Li2CuInAs2 (space group R3m), at 10 GPa
functional: vdW-DF-cx
average volume per atom: 16.6 Å³/atom

NaLaVO4 (space group I4mm), without spin polarization
functional: PBE
average volume per atom: 12.7 Å³/atom

PdSn (space group Pnma)
functional: r2SCAN
average volume per atom: 19.5 Å³/atom
lab value: volume 18.74 Å³/atom (diffraction)

HfTa3C4 (space group Pmmm)
functional: PET-OMat-S (machine-learned potential)
average volume per atom: 11.5 Å³/atom

La4LuSc3O12 (space group P-1)
functional: PBEsol
average volume per atom: 13.4 Å³/atom

CeCrAsS (space group P4/nmm)
functional: PET-OMat-S (machine-learned potential)
average volume per atom: 20.5 Å³/atom

LiFeN (space group P6_3mc)
functional: MACE-MPA-0 (machine-learned potential)
remark: doubtful: it relaxed to a cell whose proportions differ from the given one's by over 8%
average volume per atom: 10.4 Å³/atom

orthorhombic tridymite (SiO2) (space group C222_1), under uniaxial strain of +1.6% in the [100] direction
functional: r2SCAN
average volume per atom: 15.2 Å³/atom
lab value: unstrained SiO2 (C2221): volume 15.08 Å³/atom (diffraction)

AuInSTe (space group R3m), P = 1.5 GPa
functional: PET-MAD-S 1.6 (machine-learned potential)
average volume per atom: 27.2 Å³/atom

AgAlTe2 (space group P-3m1), +3% (0001) biaxial strain
functional: PET-OMat-S (machine-learned potential)
average volume per atom: 26.2 Å³/atom
lab value: unstrained AgAlTe2 (I-42d): volume 29.31 Å³/atom (diffraction)

InGaTe2 (space group I4/mcm), at 4 GPa, started as I4/mcm
functional: SevenNet-l3i5 (machine-learned potential)
average volume per atom: 27.4 Å³/atom

wurtzite AlAs (space group P63mc)
functional: LDA
average volume per atom: 22.5 Å³/atom
lab value: AlAs (F-43m): volume 22.67 Å³/atom (diffraction)

LaRh3B (space group Pm-3m)
functional: PBE
average volume per atom: 15.7 Å³/atom
lab value: volume 15.42 Å³/atom (diffraction)

MnNi2In (space group Fm-3m)
functional: PW91
average volume per atom: 13.9 Å³/atom
lab value: volume 14.01 Å³/atom (diffraction)

In4N3P (space group Pmm2)
functional: SevenNet-0 (machine-learned potential)
average volume per atom: 18.3 Å³/atom

VWO5 (space group Pmn2_1), +1.2% (001) biaxial strain
functional: MACE-MPA-0 (machine-learned potential)
average volume per atom: 13.7 Å³/atom